Computed values

r2SCAN0 run on hcp Er finished: unit-cell edge length a = 3.568 Å, c lattice constant = 5.760 Å; vs experiment: a = 3.559, c = 5.595 Å (hexagonal close-packed)
revPBE run on olivine LiMnPO4 finished: Mn spin moment = 4.19 μ_B; vs experiment: ordered moment 4.29 μB (olivine, for Mn)
DFT-r2SCAN run on rock-salt EuSe finished: Eu spin moment = 6.83 μ_B; vs experiment: ordered moment 6.96 μB (NaCl type, for Eu, extrapolated to 0 K)
r2SCAN+D4 run on PdTe2 in P-3m1 finished: unit-cell edge length a = 4.056 Å, c lattice constant = 5.174 Å; vs experiment: a = 4.036, c = 5.13 Å (CdI2 type, polycrystal)
B3LYP run on CoSb3 in Im-3 finished: unit-cell edge length a = 9.187 Å; vs experiment: a = 9.039 Å (skutterudite, 298 K)
DFT (LDA) run on MnWO4 in P2/c finished: low-frequency dielectric constant = 26; vs experiment: static permittivity 16.5 (298 K, component 33, at 5 to 500 kHz)
optB86b-vdW run on KH3Se2O6 in Pbcn finished: atomic volume = 13 Å3/atom
rVV10 run on Eu3In2P4 in Pnnm finished: atomic volume = 25 Å3/atom; vs experiment: volume 25.59 Å³/atom (90 K, diffraction)
DFT (LDA) run on D03 Fe3Ga finished: Fe spin moment = 2.29 μ_B; vs experiment: ordered moment 2.18 μB (for Fe, 298 K, site D)
r2SCANh run on cubic Laves phase HoIr2 finished: formation energy from the elements = -0.9 eV per atom
r2SCAN, at 300 K with vibrations run on PbHfO3 in Pbam finished: atomic volume = 14 Å3/atom; vs experiment: volume 14.12 Å³/atom (diffraction)
SCAN run on Hf2Au in I4/mmm finished: unit-cell edge length a = 3.206 Å, c lattice constant = 11.483 Å; vs experiment: a = 3.231, c = 11.606 Å (C11b)